Task: estimate the r2SCAN result for the (100) surface plane of V8Cr (I4/mmm, #139) (4.4 Å film).
Answer: average nearest-neighbor distance 2.443 angstrom, film thickness measured between the outermost atomic centers 2.582 angstrom and separation of the closest pair of atoms 2.428 angstrom

Q: What does LDA give for YVO4 (I41/amd)?
A: The calculated band gap is 2.85 eV.
Measurements on it find a band gap of 3.8 eV (zircon, single crystal, optical absorption and reflectance).

Task: estimate the HSE06 result for CaZrNb2O8 (I-4m2, #119).
Answer: calculated band gap 4.70 eV

Q: What does PBEsol give for Tl2PbI4 (C2/m, #12)?
A: The Debye characteristic temperature from elastic data is 72.00 K.

Task: estimate the r2SCAN+SOC result for a neutral Mg vacancy defect in Mg2Y2Cu (C2/c, #15) (30-atom cell, from the pure elements) (remark: doubtful: it includes the strain energy of another functional's geometry).
Answer: formation energy E_f 1.33 eV

Task: estimate the PBEsol result for Sr2ZnNAs (P21/m).
Answer: effective mass of electrons 0.64 m0

Q: What does LDA give for Cu3Sn (P63/mmc)?
A: The electronic density of states near the Fermi level (within about 0.4 eV) is 0.283 states/eV per atom.

Task: estimate the mBEEF result for a neutral Sb antisite on the As site (site 1 of 4) in InGa6As4Sb3 (P1, #1) (28-atom cell).
Answer: calculated HOMO-LUMO energy gap ΔEHL 0.025 eV